Calculated properties

PBEsol run on β′-AgCd finished: average volume per atom = 18.1 A^3/atom; vs experiment: volume = 18.46 Å³/atom (diffraction)